Task: estimate the DFT-r2SCAN result for TcCo5Ga2 [I4/mmm].
Answer: bulk elastic modulus 193 GPa

Q: What does DFT-r2SCAN give for a (101) slab of orthorhombic Mn3Sn2 [Pnma]?
A: The specific surface energy is 1.0 J/m².

Q: What does r2SCAN+rVV10 give for rhombohedral FeZrF6 [R-3]?
A: The ρ_calc is 3.93 g/cm³, the decomposition energy (negative if stable) is 43 meV per atom and the cohesive energy (E_coh) is 5.43 eV atom⁻¹.

Task: estimate the DFT-HSE06 result for monoclinic PbTi3O7 [P21/m] (remark: or more).
Answer: maximum eigenvalue of the electron effective mass tensor at the HSE06 level 50 m₀

Q: What does DFT-HSE06 give for tetragonal ZnBeTe2 [I-42d]?
A: The net magnetic moment μ is 0.0 Bohr magnetons per atom.

Task: estimate the DFT-r2SCAN result for V10Ge3Si3 [Fmm2].
Answer: ρ_calc 6.31 g/cm³, decomposition energy (negative if stable) 37 meV per atom, cohesive energy (E_coh) 5.02 eV atom⁻¹ and electronic DOS g(E_F) 0.39 per eV per atom

Task: estimate the DFT-r2SCAN result for a (10-12) slab of trigonal YHf2N3 [P-3m1] (slab: large).
Answer: O adsorption energy (r2SCAN) -1.54 eV

Q: What does DFT-r2SCAN give for Er4Pd3Cu [Pmm2]?
A: The modulus of elasticity in shear is 29 GPa and the modulus of elasticity is 78 GPa.

Q: What does r2SCAN+rVV10 give for AuIn15Se16S8 [Cm]?
A: The ρ_calc is 4.45 g/cm³, the decomposition energy (negative if stable) is 126 meV per atom and the cohesive energy (E_coh) is 3.33 eV atom⁻¹.

Q: What does DFT-r2SCAN give for the (11-20) surface of CeNiZn [P-62m]?
A: The specific surface energy is 1.2 J/m².

Task: estimate the DFT-r2SCAN result for orthorhombic Rh6CuAl5 [Cmmm].
Answer: bulk elastic modulus 215 GPa

Task: estimate the DFT-r2SCAN result for a (11-20) slab of rhombohedral Ag16Ta15WO48 [R-3].
Answer: specific surface energy 1.2 J/m²

Q: What does the study of adsorption in HSE06+D4 (starting from r2SCAN+rVV10's structures) give for a (100) slab of tetragonal CaLa2Te4 [I-42d] (remark: at this coverage)?
A: The adsorption energy of hydrogen from HSE06 with the D4 dispersion correction is 0.96 eV.

Q: What does DFT-r2SCAN give for a (112) slab of orthorhombic Zr2Co2Zn [Immm]?
A: The specific surface energy is 1.9 J/m².

Task: estimate the DFT-r2SCAN result for Pd6Pt3Cu [P21/m].
Answer: elongation of the Wulff shape 1.01, flatness of the equilibrium crystal shape 1, weighted surface energy of the Wulff shape 1.668 J/m², energy of formation of a 5 nm nanocrystal 0.159 eV atom⁻¹ and Wulff crystal sphericity 0.92

Experimentally, Ti6O (P-31m) has a volume of 15.43 Å³/atom (diffraction).
Q: What does DFT-r2SCAN give for Ti6O [P-31m] (no spin)?
A: The cell volume per atom is 15 Å3/atom.

Task: estimate the r2SCANh result for monoclinic Rb4BiAsI10O30 [C2].
Answer: ΔE_f -0.7 eV atom⁻¹

Task: estimate the DFT-r2SCAN result for tetragonal TiFePt2 [P4/mmm].
Answer: cell volume per atom 14 Å3/atom

Task: estimate the DD-r2SCANH with spin-orbit coupling result for Cu2ZnSiTe2Se2 [C2].
Answer: calculated energy gap 1.2 eV

Task: estimate the DFT-r2SCAN result for tetragonal CaCuIn5 [P4/mmm].
Answer: ρ_calc 6.81 g/cm³, decomposition energy (negative if stable) 34 meV per atom, cohesive energy (E_coh) 2.82 eV atom⁻¹ and electronic DOS g(E_F) 0.38 per eV per atom

Q: What does r2SCAN+U give for triclinic YCoW2O8 [P-1]?
A: The calculated energy gap is 1.3 eV.

As measured, BaZrO3 (Pm-3m) has a smallest direct gap of 4.89 eV (cubic perovskite, UV-visible transmittance), a band gap of 5.0 eV (perovskite, powder, optical spectroscopy) and a density of 6.26 g/cm³ (cubic, theoretical density).
Task: estimate the DFT-HSE06 result for cubic perovskite BZO.
Answer: calculated lowest direct bandgap 4.99 eV, calculated energy gap including spin-orbit interaction 4.69 eV, ρ_calc 6.23 g/cm³ and decomposition energy (negative if stable) -48 meV per atom

Task: estimate the the study of a defect (r2SCAN, against HSE06's band edges) result for Li at an interstitial site (Li_i) in hexagonal strontium aluminate [P63].
Answer: energy of formation of the defect with the Fermi energy at the gap centre, in the growth limit that favours it -1.41 eV and energy to form the interstitial from its elemental reservoir at a mid-gap Fermi level -2.06 eV

Q: What does DFT-r2SCAN give for a (110) slab of beta-VTeO4 [P21/c]?
A: The specific surface energy is 0.5 J/m².